DFT results

Pb2Zn3Se3Te2 (R3m) was studied in vdW-DF3-opt2, where its theoretical band gap equals 0.3 eV.

wurtzite CdS (P63mc) (-1% uniaxial strain along [0001]) was studied in r2SCAN meta-GGA, where its theoretical band gap equals 1.7 eV. Measurements on unstrained CdS (P63mc) find a band gap of 2.5 eV (298 K).

MgTiIrAl (F-43m) (biaxially strained by +2.4% in the (001) plane, cell otherwise fixed) was studied in HSE06 hybrid DFT, where its theoretical band gap equals 1.5 eV.

stannite-type Cu$_2$ZnSiTe$_4$ (under an applied pressure of 3 GPa) was studied in DFT-LDA, where its theoretical band gap equals 0.3 eV. When Cu2ZnSiTe4 (stannite, I-42m) at ambient pressure is measured, the band gap is 1.47 eV (300 K, direct).

HfTa$_3$In$_8$ (I4/mmm) was studied in HSE03, where its theoretical band gap equals 0.0 eV.

α-CdSO4 (Pmn21) was studied in HSE06 hybrid DFT, where its theoretical band gap equals 5.2 eV.

Within EV93, MgGeN2 (R-3m) (-3% biaxial strain in the (10-10) plane) is found to have a theoretical band gap of 2.9 eV. As measured, MgGeN2 (Pna21) has a band gap of 4.28 eV (film, optical transmittance).

Within DFT (PBEsol), La$_2$ZnAl$_3$ (R-3m) is found to have a theoretical band gap of 0.0 eV.

In$_5$Ga$_2$P$_5$As$_2$ (R3m) (under an applied pressure of 1 GPa) was studied in HSE06 hybrid DFT, where its theoretical band gap equals 1.0 eV.

BaCaLa$_2$Ir (P4/mmm) was studied in HSE06 hybrid DFT, where its theoretical band gap equals 0.0 eV.

Within mBEEF, Ag$_2$Ni$_3$In (R-3m) is found to have a theoretical band gap of 0.0 eV.

Within r2SCAN meta-GGA, In$_6$PSb$_5$ (P3m1) (in the Ga$_6$PSb$_5$ lattice) is found to have a theoretical band gap of 0.0 eV.

Within r²SCAN+D3(BJ), NaNO2 (Imm2) is found to have a theoretical band gap of 2.8 eV. When it is measured, the optical gap is 3.22 eV (77 K, optical absorption onset).

Mg$_2$SeTe (I-42d) was studied in HSE06 hybrid DFT, where its theoretical band gap equals 3.2 eV.

HfSe$_2$Cl$_2$ (P-1) was studied in HSE06+D3, where its theoretical band gap equals 2.4 eV.

Within HSE06 hybrid DFT, SrP (P-62m) is found to have a theoretical band gap of 1.1 eV.

Cu$_2$O (Cmcm) was studied in vdW-DF3-opt2, where its theoretical band gap equals 0.5 eV. Experimentally, Cu2O (Pn-3m) has a band gap of 2.2 eV (0 K).

Within r²SCAN+SOC, Ba$_9$Te$_2$Se (C2/m) is found to have a theoretical band gap of 0.0 eV.

Within r2SCAN meta-GGA, TiNb2WP4 (Pmm2) is found to have a theoretical band gap of 0.0 eV.

Within vdW-DF2, InGaB2N4 (I-42m) (+1.6% biaxial strain in the (110) plane) is found to have a theoretical band gap of 1.3 eV.

Within DFT (PBEsol), AgGa3As2Se2 (P-4m2) (-1.2% biaxial strain in the (110) plane) is found to have a theoretical band gap of 0.0 eV.

Al$_2$ZrO$_5$ (Cmcm) was studied in WC, where its theoretical band gap equals 4.8 eV.

Within EV93, NaAg$_4$Cl$_5$ (I4/mmm) is found to have a theoretical band gap of 1.9 eV.

Within B3PW91, Ga$_6$P$_2$As$_3$Sb (P-4m2) (biaxially strained by +3% in the (001) plane, cell otherwise fixed) is found to have a theoretical band gap of 1.2 eV.